{"compound": "N8 Sb3 V3", "space_group": "R3", "system": "C_N (next to 3 V), on 1 of 16 sublattice sites", "method": "GGA-PBE", "unit cell dimension a [Å]": 10.02, "cell length c [Å]": 7.358, "mean distance between the dopant and its 3 nearest neighbours [Å]": 2.006, "change in cell volume per atom [%]": 0.914}
{"compound": "Pt1 Ru5", "space_group": "Pmmn", "system": "Ni_Ru (next to 1 Pt and 11 Ru), 10% Ni doping", "method": "r²SCAN", "unit cell dimension a [Å]": 2.719, "unit cell dimension b [Å]": 12.85, "cell length c [Å]": 4.683, "mean distance between the dopant and its 12 nearest neighbours [Å]": 2.663, "change in cell volume per atom [%]": -1.393}
{"compound": "MgZnO2", "space_group": "P4/mmm", "method": "r²SCAN", "unit cell dimension a [Å]": 3.001, "cell length c [Å]": 4.234}
{"compound": "Co2 Ni1 Ru1 Si8", "space_group": "Fmmm", "method": "GGA-PBEsol", "unit cell dimension a [Å]": 7.576, "unit cell dimension b [Å]": 7.576, "cell length c [Å]": 11.01}
{"compound": "ordered Sn0.75Ge0.25O2", "space_group": "Cmmm", "system": "Al_Sn (site 2 of 2), on 1 of 6 sublattice sites", "method": "GGA-PBEsol", "unit cell dimension a [Å]": 6.560, "unit cell dimension b [Å]": 6.590, "cell length c [Å]": 6.191, "mean distance between the dopant and its 6 nearest neighbours [Å]": 1.950, "change in cell volume per atom [%]": -2.930}
{"compound": "anti-CdCl2-type Cs2O", "space_group": "R-3m", "system": "N substituting for O, 25% N", "method": "GGA-PBEsol", "unit cell dimension a [Å]": 4.184, "mean distance between the dopant and its 6 nearest neighbours [Å]": 2.910}
{"compound": "Mn1 Rb2 S2", "space_group": "Ibam", "method": "GGA-PBE", "unit cell dimension a [Å]": 7.136, "unit cell dimension b [Å]": 13.29, "cell length c [Å]": 6.422, "expt.": "a = 7.119, b = 13.14, c = 6.295 Å (diffraction, on the paper's own axes)"}
{"compound": "C1 Ge1 Si4", "space_group": "Imm2", "method": "GGA-PBEsol", "unit cell dimension a [Å]": 3.594, "unit cell dimension b [Å]": 3.599, "cell length c [Å]": 15.54, "volumetric mass density [g/cm3]": 3.255, "mean nearest-neighbor separation [Å]": 2.173, "min. internuclear distance [Å]": 2.042}
{"compound": "MgZnSSe", "space_group": "Pmm2", "system": "As substituting for Se, 12.5% As", "method": "GGA-PBE", "unit cell dimension a [Å]": 3.967, "unit cell dimension b [Å]": 4.071, "cell length c [Å]": 5.795, "mean distance between the dopant and its 4 nearest neighbours [Å]": 2.539, "change in cell volume per atom [%]": 0.170}
{"compound": "rock-salt RbF", "space_group": "Fm-3m", "method": "GGA-PBEsol", "unit cell dimension a [Å]": 5.609, "volumetric mass density [g/cm3]": 3.931, "mean nearest-neighbor separation [Å]": 2.805, "average distance from Rb to its 6 nearest neighbors [Å]": 2.805, "expt.": "a = 5.63 Å (NaCl structure, x-ray diffraction), density = 3.8665 g/cm³ (NaCl structure)"}
{"compound": "pre-perovskite lead titanate", "system": "Ge_Pb, on 1 of 8 sublattice sites", "method": "GGA-PBE", "unit cell dimension a [Å]": 12.73, "cell length c [Å]": 3.781, "mean distance between the dopant and its 5 nearest neighbours [Å]": 2.372, "change in cell volume per atom [%]": 0.194}
{"compound": "wurtzite InN", "space_group": "P63mc", "method": "GGA-PBEsol", "unit cell dimension a [Å]": 3.540, "cell length c [Å]": 5.722, "expt.": "a = 3.545 Å (300 K)"}